Sc2MoAlGa2 intermetallic [C2/m]; SCAN (remark: doubtful: it includes the strain energy of another functional's geometry); formation energy from the elements -0.53 eV/atom
cesium magnesium chloride (CsMgCl3) [Pm-3m], lattice parameters set to CsCdCl3 values; B3PW91; calculated smallest direct gap 5.408 eV [measured: unstrained CsMgCl3 (P63/mmc): band gap = 8.5 eV]
copper mercury titanium sulfide (Cu2HgTiS4) [I-42m]; r2SCAN; volumetric mass density 5.185 g/cm3; mean nearest-neighbour (NN) spacing 2.329 Å; lattice parameter a 5.491 Å; cell parameter along the c axis 10.70 Å; mean distance between the titanium site and the 4 closest atoms 2.294 Å
magnesium cadmium zinc selenide (MgCdZnSe3) [Cm]; r2SCAN; static dielectric constant ε_0 8.7
thallium lead bromide (TlPbBr3) [R3c]; BEEF-vdW; formation energy from the elements -1.12 eV/atom
magnesium mercury oxide (MgHg2O3) [P3m1]; LDA (remark: doubtful: it includes the strain energy of another functional's geometry); formation energy from the elements -1.20 eV/atom
Pd4PtAg4 intermetallic [I4/mmm], +1% [001] uniaxial strain; EAM (force field); lowest zone-centre optic mode frequency (negative when imaginary) 89.90 1/cm
WNi3 intermetallic [P63/mmc]; r2SCAN; volumetric mass density 12.85 g/cm3; mean nearest-neighbour (NN) spacing 2.510 Å; lattice parameter a 5.036 Å; cell parameter along the c axis 4.234 Å; shortest interatomic distance involving W 2.518 Å
Lu2N [R-3m]; vdW-DF-cx (remark: doubtful: it includes the strain energy of another functional's geometry); formation energy from the elements -1.35 eV/atom
zirconium tantalum boride (ZrTaB4) [P6/mmm], superlattice period 1 + 1; r²SCAN+rVV10; V/N 9.6 Å³/atom
magnesium lanthanum hafnium oxide (MgLa2HfO6) [C2/m]; r2SCAN; static dielectric constant ε_0 32.6
IrPS [P213], +3.6% strain along [001], no Poisson relaxation; evGW0@r²SCAN; calculated smallest direct gap 2.866 eV